Computed values

MVS predicts that NbSb2 (Immm) has a DOS within ~0.2 eV of EF of 0.852 states/eV per atom. PBEsol predicts that Ga3Fe4Ge (P4/mmm) has a polycrystalline transverse sound velocity of 3.221 km/s and a θD^el of 473.4 K. LDA gives TiHf2SiC4 (P3m1) (at 8 GPa) a mean atomic volume of 12.8 Å3/atom. r2SCAN+D3(BJ) predicts that BaSrH2N2 (Amm2) has a direction-averaged optical dielectric constant of 4.185 and a directionally averaged long-wavelength refractive index of 2.046. HSE06 gives SnRb2H6 (P-3m1) (on the lattice of K2SnH6) a calculated band gap of 2.24 eV. HSEsol predicts that Al6P3As2Sb (Pmm2) has a calculated smallest direct gap of 1.530 eV. PET-OMAD-S (machine-learned potential) predicts that PbCaK2Br6 (R3) has a bulk elastic modulus of 20 GPa. r²SCAN gives InZrLiCa (F-43m) a ΔHf of -0.08 eV per atom. r2SCAN+D3(BJ)-ATM gives InCd2AgS4 (I-42m) a lowest zone-center optical phonon frequency (negative if imaginary) of 40.38 cm⁻¹. MACE-MPA-0 (machine-learned potential) predicts that Ru2Mo3Cr (R-3m) (-2.4% biaxial strain in the (11-20) plane) (remark: without LO-TO splitting) has a top zone-centre optical mode of 266 cm⁻¹. MACE-MPA-0+D3(BJ) (machine-learned potential) predicts that Ga2Se3 (Cmc21) has a ΔHf of -0.54 eV per atom. In experiments on Ga2Se3 (cubic, F-43m), the formation enthalpy is -408.8 kJ/mol, or -0.8474 eV/atom (298 K). PBEsol gives CdPt5 (C2/m) (on the lattice of Pt5Zn) a lowest zone-center optical phonon frequency (negative if imaginary) of 93.67 cm⁻¹. r²SCAN predicts that In5Sb3Te3 (Pmm2) (remark: doubtful: the gap is so narrow that the bands may be inverted) has a hole effective mass mh* harmonically averaged over directions of 0.369 m0. PBEsol gives Zn2CaS2Te (P3m1) a CBM effective mass of 0.15 m0. PBEsol gives BiKSSe (R3m) a direction-averaged optical dielectric constant of 8.556 and a directionally averaged long-wavelength refractive index of 2.925. r2SCAN-L predicts that MoNb (Imma) has a DOS within ~0.2 eV of EF of 0.613 states/eV per atom, an average electron speed at the Fermi level of 6.366 10⁵ m/s and an energy relative to the CsCl-type phase of 7.19 meV/atom. PBEsol gives Ag2GeS2Te (Cmc21) (+1.5% shear strain between [010] and [001]) a lowest zone-center optical phonon frequency (negative if imaginary) of 22.82 cm⁻¹. PBEsol gives FeInNAs (R3m) a mean atomic volume of 15.9 Å3/atom. evGW@r2SCAN predicts that InSc2N3 (C2/m) has a calculated band gap of 2.11 eV. PET-OMat-S (machine-learned potential) gives AlAuZr (F-43m) (remark: without LO-TO splitting) a top zone-centre optical mode of 246 cm⁻¹. r²SCAN gives RhPt5 (Cmmm) (+3% biaxial strain in the (010) plane) a DOS within ~0.2 eV of EF of 1.811 states/eV per atom, a strain energy Es of 20.04 meV/atom and a mean biaxial stress (tension positive) of 6.213 GPa. PBEsol predicts that Cu3TlSeS (C2/m) has a θD^el of 186.9 K. HSE06 predicts that HfBaSe3 (P-1) has a calculated smallest direct gap of 0.914 eV. PET-OMAD-S (machine-learned potential) predicts that Cu2SiS3 (Cmc21) has an average lattice thermal conductivity at 300 K of 4.376 W/m·K and a κl,avg (300 K, no isotope scattering) of 4.403 W/m·K. Experimentally, it has a thermal conductivity of 2.3 W/(m K) (high-temperature allotrope, polycrystal, 298 K). PBEsol predicts that Cu2HgSnS4 (I-42m) (-1% uniaxial strain along [110]) has a mean atomic volume of 20.8 Å3/atom. PBEsol gives HfTiAu2 (P4mm) an orientationally averaged ρλ figure of merit of 14.65 10⁻¹⁶ Ω m², an in-plane ρλ product of 12.43 10⁻¹⁶ Ω m², a ρ0 × λ (∥ c) of 22.75 10⁻¹⁶ Ω m², a ν (Hill average) of 0.307, a longitudinal acoustic velocity (polycrystalline average) of 4.161 km/s and a polycrystalline transverse sound velocity of 2.197 km/s. PET-OMat-S (machine-learned potential) predicts that Ge5Sn3 (P-4m2) has a mean atomic volume of 28.5 Å3/atom. PBEsol+DMFT predicts that CoFeSrP2 (I-4m2) has a long-time d-shell moment in the paramagnet (maximum over sites) of 0.161 Bohr magnetons, a maximum instantaneous local moment of a d shell of 1.696 Bohr magnetons and a mass enhancement factor of 1.227. r²SCAN gives Pd2Pt (Cmcm) (-4.5% uniaxial strain along [001], other dimensions held) a mean nearest-neighbour (NN) spacing of 2.691 Å, a minimum first-shell coordination distance d_min of Pt of 2.682 Å and a maximum first-shell Pt–neighbour separation r_max of 2.802 Å. r²SCAN gives rock-salt AgCl (+0.8% uniaxial strain along [111]) an a of 5.547 Å, a ρ of 5.579 g/cm^3, a mean nearest-neighbour (NN) spacing of 2.773 Å, a minimum first-shell coordination distance d_min of Cl of 2.773 Å, a maximum first-shell Cl–neighbour separation r_max of 2.773 Å and an average Poisson strain of -0.357 %. In experiments on unstrained AgCl (Fm-3m), a = 5.55 Å. In experiments on unstrained AgCl (halite type, Fm-3m), the density is 5.55 g/cm³ (X-ray density). r²SCAN predicts that NiNbBaAs2 (I-4m2) has an a of 4.029 Å, a c of 13.71 Å, a ρ of 6.552 g/cm^3 and a mean nearest-neighbour (NN) spacing of 2.693 Å. HSE06 predicts that CaRuAl2 (P4/mmm) has a bulk elastic modulus of 92 GPa.